Computed values

compound; symmetry; system; functional; result; measured
LaInO3; P63/mmc; -1% uniaxial strain along [11-20]; r2SCAN; static ε_r 19.2; unstrained LaInO3 (orthorhombic perovskite, Pnma): static permittivity 23.7 (single crystal)
Cs2TlInI4; P2/m; -; DD-r2SCANH; calculated E_g 4.29 eV; -
Al4AsBi3; Pmm2; -; LMBJ; m_e* 0.04 mₑ; -
ordered HgS0.4Te0.6; Imm2; -; Stillinger-Weber (force field); K_0 50 GPa; -
ordered Sr1.75Ca0.25N; R3m; -; r2SCAN; calculated E_g 0.00 eV; -
FeNb2PtSn2; I-42d; -; PET-OMat-S (machine-learned potential); enthalpy of formation -0.37 eV atom⁻¹; -
K2ZrWO6; Fm-3m; -; r2SCAN; enthalpy of formation -2.80 eV atom⁻¹; -
In5Sr; F-43m; -; PBEsol; "free-carrier plasma energy averaged over all directions 6.242 eV; ρ_0λ averaged over transport directions 10.77 10⁻¹⁶ Ω m²"; -